Calculations on TaNiAl2 (P4/mmm) with HSE06 yield a bulk modulus of 170 GPa.
Calculations on ScZrNi2 (Fm-3m) with PBEsol yield a bulk modulus of 136 GPa.
Calculations on Ti2InS (R3m) with PET-MAD-S 1.6 (machine-learned potential) yield a bulk modulus of 108 GPa.
Calculations on BaMoO4 (P21/m) with PET-OMAD-S (machine-learned potential) yield a bulk modulus of 37 GPa. In experiments on BaMoO4 (scheelite, I41/a), the bulk modulus is 56 GPa (high-pressure synchrotron powder X-ray diffraction).
With PBEsol, we obtain for La2Fe2Al2C (C2/m) a bulk modulus of 76 GPa.
With MACE-MPA-0 (machine-learned potential), we obtain for LaIr2Al3 (P6/mmm) a bulk modulus of 120 GPa.
With PBEsol, we obtain for Zr4AsP3Te2Se2 (P1) a bulk modulus of 107 GPa.
Calculations on RbMgSb (P4/nmm) with LDA yield a bulk modulus of 26 GPa.
Calculations on In2S2BrI (Pmm2) with rVV10 yield a bulk modulus of 25 GPa.
With PBEsol, we obtain for BaMgZn2Al2 (P-3m1) a bulk modulus of 50 GPa.
Calculations on ordered Hg0.2Zn0.8Se0.6Te0.4 (Imm2) with Stillinger-Weber (force field) yield a bulk modulus of 67 GPa.
With PET-OMAD-S (machine-learned potential), we obtain for Ta5NbC6 (P-62m) a bulk modulus of 277 GPa.